First-principles data

crystal  space group  system  theory  calculated Eg [eV]  observed
HfAuGa  F-43m  -  HSE06  0.81  -
Ga5PAs2Sb2  R3m  in the In5PAs2Sb2 lattice  HSE06  0.00  -
YPt2Cu  P4/mmm  in the YPt2Pd lattice  HSE06  0.00  -
Nb3CN2  P-62m  -  HSE06  0.00  -
Au6LiAg  Cmmm  -1.5% uniaxial strain along [010]  HSE06  0.00  -
SrCu2In2  I4/mmm  in the SrIr2In2 lattice  HSEsol  0.00  -
TiRuAl  Cmcm  -  PBEsol+DMFT  0.00  -
MgO  P42/mnm  -  HSE06  5.14  MgO (NaCl type, Fm-3m): band gap = 8.0 eV
lonsdaleite Si  -  uniaxial strain ∥ [0001]: +0.5%  HSE06  1.02  unstrained Si (4-layer polytype, P63/mmc): band gap = 1.2 eV (optical transmission)
Al6P5As  P3m1  at 1.5 GPa  HSE03  1.76  -
SrNi2Cd  R-3m  -  r2SCAN  0.00  -
Nb4Co3Ir  I4/mmm  uniaxial strain ∥ [110]: -4.5%  MGGAC  0.00  -